{"compound": "rhombohedral Al4C3", "system": "under uniaxial strain of +2% in the [11-20] direction", "measured": "unstrained Al4C3 (R-3m): band gap = 2.3 eV (single crystal, optical absorption)", "method": "r²SCAN+D4", "theoretical E_gap [eV]": 1.42}
{"compound": "P2Se", "space_group": "P21/m", "system": "-0.75% biaxial strain in the (001) plane", "method": "r²SCAN+D3(BJ)", "theoretical E_gap [eV]": 0.28}
{"compound": "AlB2-type NbB2", "space_group": "P6/mmm", "system": "+0.8% biaxial strain in the (10-10) plane", "measured": "unstrained NbB2 (AlB2 type, P6/mmm): band gap = 0 eV (a metal, no gap)", "method": "HSE06", "theoretical E_gap [eV]": 0.00}
{"compound": "orthorhombic In1 Nb1 O4", "space_group": "P2_12_12, no. 18", "method": "HSE06", "theoretical E_gap [eV]": 3.76}
{"compound": "tetragonal Mg1 Se1", "space_group": "P4_2/mnm, no. 136", "system": "(100)-plane biaxial strain: +1.6%", "measured": "unstrained Mg1 Se1 (zinc blende, F-43m): band gap = 4.05 eV (300 K)", "method": "PBEsol", "theoretical E_gap [eV]": 2.40}
{"compound": "orthorhombic C3 Si2 Zr1", "space_group": "Imm2, no. 44", "system": "(100)-plane biaxial strain: -1.2%", "method": "HSE06", "theoretical E_gap [eV]": 1.04}
{"compound": "ScW", "space_group": "P4/nmm", "system": "on the lattice of TiW", "method": "HSE12s", "theoretical E_gap [eV]": 0.00}
{"compound": "trigonal Cs1 F6 Hg1 Na1", "space_group": "P3m1, no. 156", "method": "r2SCAN", "theoretical E_gap [eV]": 0.00}
{"compound": "trigonal Al1 C2 Mo1 Ti2", "space_group": "P3m1, no. 156", "method": "r2SCAN", "theoretical E_gap [eV]": 0.00}
{"compound": "C16 NiZr2", "space_group": "I4/mcm, no. 140", "measured": "band gap = 0 eV (a metal, no gap)", "method": "HSE06", "theoretical E_gap [eV]": 0.00}
{"compound": "tetragonal Fe6 Ge1 Zn1", "space_group": "P4/mmm, no. 123", "method": "PBEsol+DMFT", "theoretical E_gap [eV]": 0.00}
{"compound": "Hg4SSe2Te", "space_group": "P3m1", "method": "CAM-B3LYP", "theoretical E_gap [eV]": 1.28}
{"compound": "cubic Ca1 Lu2 O4", "space_group": "Fd-3m, no. 227", "method": "AM05", "theoretical E_gap [eV]": 3.75}
{"compound": "Mg2Sc2Pd", "space_group": "I4/mmm", "method": "OFR2", "theoretical E_gap [eV]": 0.00}
{"compound": "orthorhombic Ge1 Lu1 N1 O2", "space_group": "Imma, no. 74", "system": "lattice fixed to that of LaGeNO2", "method": "HSE06", "theoretical E_gap [eV]": 2.01}
{"compound": "monoclinic ordered In0.4Ga0.2Al0.4N", "space_group": "Cm, no. 8", "method": "HSE06", "theoretical E_gap [eV]": 2.33}
{"compound": "tetragonal Al1 Co6 Cu3 W2", "space_group": "I4mm, no. 107", "method": "r2SCAN", "remark": "doubtful", "theoretical E_gap [eV]": 0.00}
{"compound": "Ca2Zn2SiGe", "space_group": "P-6m2", "method": "WC", "theoretical E_gap [eV]": 0.00}
{"compound": "Sr2WO5", "space_group": "C2/c", "measured": "Sr2WO5 (Pna21): band gap = 4.0 eV (powder, UV-vis diffuse reflectance)", "method": "HSE06", "theoretical E_gap [eV]": 3.85}
{"compound": "pyrochlore Ca2Ta2O7", "system": "under uniaxial strain of -3% in the [111] direction", "method": "HSE06", "theoretical E_gap [eV]": 3.72}
{"compound": "tetragonal O2 Zr1", "space_group": "P4_2/nmc, no. 137", "system": "shear strain of +3% between the [100] and [001] directions", "measured": "unstrained O2 Zr1 (tetragonal, P42/nmc): band gap = 5.8 eV", "method": "HSE06", "theoretical E_gap [eV]": 5.72}
{"compound": "tetragonal Mo1 Pd1 Ti1", "space_group": "P4/nmm, no. 129", "system": "lattice fixed to that of VMoPd", "method": "r2SCAN", "theoretical E_gap [eV]": 0.00}
{"compound": "monoclinic B1 C2 Ga1 K2", "space_group": "C2/m, no. 12", "method": "LDA", "theoretical E_gap [eV]": 0.00}
{"compound": "rhombohedral Cu1 Pd2 Sn4", "space_group": "R-3m, no. 166", "system": "at a pressure of 2 GPa", "method": "LDA", "theoretical E_gap [eV]": 0.00}
{"compound": "orthorhombic Al5 Ir1", "space_group": "Pmmm, no. 47", "method": "MGGAC", "theoretical E_gap [eV]": 0.00}
{"compound": "trigonal ordered SnS0.5Te1.5", "space_group": "P-3m1, no. 164", "system": "lattice fixed to that of Mo2STe3", "method": "optPBE-vdW", "theoretical E_gap [eV]": 0.00}
{"compound": "monoclinic Cd2 O8 Sn3", "space_group": "C2/m, no. 12", "system": "at a pressure of 4.5 GPa", "method": "PBEsol", "theoretical E_gap [eV]": 1.35}
{"compound": "Sc4PSe3", "space_group": "Pm-3m", "system": "+2% biaxial strain in the (111) plane", "method": "HSE03", "theoretical E_gap [eV]": 0.00}
{"compound": "Zr4RhIn", "space_group": "P4/mmm", "method": "r2SCAN", "theoretical E_gap [eV]": 0.00}
{"compound": "hexagonal Mn3 N1", "space_group": "P6_322, no. 182", "method": "HSE06", "remark": "not the ground state", "theoretical E_gap [eV]": 0.00}
{"compound": "tetragonal Mg3 Pt1 Zn2", "space_group": "P4/mmm, no. 123", "method": "HSE06", "theoretical E_gap [eV]": 0.00}
{"compound": "tetragonal Hf1 O4 Sn1", "space_group": "I4_1/amd, no. 141", "method": "HSE06", "theoretical E_gap [eV]": 4.20}